Computed values

Experiment gives BaCu2SnS4 (P3121) a band gap of 1.88 eV (UV-vis diffuse reflectance).
Q: What does HSE06 give for trigonal barium copper tin sulfide (BaCu₂SnS₄) in #152?
A: The computed Eg^dir is 1.61 eV and the bandgap calculated with spin–orbit coupling (SOC) is 1.60 eV.